Compound; Space group; Case; observed; Theory; Remark; Highest Γ-point phonon frequency [cm-1]
Bi2La2PSbY2; P2/m; (100) in-plane biaxial strain of -1.2%; -; DFT (r2SCAN); without LO-TO splitting; 227
Co3S4V; P-43m; -; -; DFT (r2SCAN); without LO-TO splitting; 472
double perovskite AlO6Sr2Ta; -; +1.2% uniaxial strain parallel to [001]; -; hybrid DFT (HSE06); without LO-TO splitting; 874
HIOZr; R-3m; under 2 GPa; -; rVV10; without LO-TO splitting; 1225
H6IrKPb; F-43m; -; -; SevenNet-0 (machine-learned potential); without LO-TO splitting; 1979
CsNaS2; Imm2; -; -; DFT-LDA; without LO-TO splitting; 477
Cd5Se3Te2; Imm2; -; -; SevenNet-0+D3(BJ) (machine-learned potential); without LO-TO splitting; 180
AlB2-type BaGa2; -; -; -; DFT (PBEsol); without LO-TO splitting; 199
NbNi2Si2; I4/mmm; -; -; MACE-MPA-0 (machine-learned potential); without LO-TO splitting; 517
delafossite CuInO2; R-3m; +1.2% shear strain between [11-20] and [1-100]; unstrained CuInO2 (3-layer polytype, R-3m): highest zone-centre phonon 678 cm⁻¹ (powder, Raman); hybrid DFT (HSE06); without LO-TO splitting; 675
H2SO4; C2/c; at 1.5 GPa; -; HSE06+D3(BJ); without LO-TO splitting; 3145
Zn3V2O8; P-1; -; -; HISS; without LO-TO splitting; 975